With hybrid DFT (HSE06), we obtain for Sn2GeTe3 (C2/c) a computed E_g^dir of 0.281 eV. Calculations on HgGaCl4 (P-1) with GLLB-SC yield a computed energy band gap of 4.5 eV. Calculations on Ni10HgAu (C2/m) (+6.75% shear strain between [010] and [100]) with optB88-vdW yield a DOS near E_F (about ±0.4 eV) of 1.507 states/eV per atom, a spin polarization P close to the Fermi level of -53.16 % and a largest single-site spin moment (m_max) of 0.521 μB. With DFT-PBEsol, we obtain for L12 FePd3 (Pm-3m) (at 5 GPa) a total magnetic moment per atom of 1.1 μB/atom. When FePd3 (Pm-3m) at ambient pressure is measured, the saturation moment per atom is 1.147 μB (experimental moment per unit cell). With PET-OMat-S (machine-learned potential), we obtain for LiMgSc8Cu2Zn4 (P2/m) an enthalpy of formation of -0.2 eV per atom. Calculations on Mo2AlN (P63/mmc) (+2% equibiaxial strain in (11-20), other strain components zero) with WC yield a DOS near E_F (about ±0.2 eV) of 0.727 states/eV per atom. With DFT (LDA), we obtain for NbWPt6 (P4/mmm) a DOS near E_F (about ±0.2 eV) of 1.489 states/eV per atom. With PET-MAD-S 1.6 (machine-learned potential), we obtain for LaPtAuZn2 (P4/nmm) (remark: doubtful: it relaxed to a cell whose proportions differ from the given one's by over 8%; without LO-TO splitting) a top zone-centre optical mode of 215 cm⁻¹. With N12-SX, we obtain for AlVO4 (I41/amd) a computed E_g^dir of 4.616 eV and a median photon energy of the optical transitions of 7.988 eV. With TASK, we obtain for Lu3FeO6 (Cmc21) a total magnetic moment per atom of 0.5 μB/atom. Calculations on Fe6In2SnPb3 (Imm2) (under 9 GPa) with PBEsol+DMFT (remark: not the ground state) yield a highest long-lived on-site d-electron moment in the paramagnetic (PM) phase of 1.631 μB, a highest instantaneous on-site magnetic moment of the d electrons of 2.220 μB and a quasiparticle mass renormalization of 4.245. With DFT (r2SCAN), we obtain for Ti3Te (Pm-3n) (+2% [001] uniaxial strain) a cell volume per atom of 18 A^3/atom.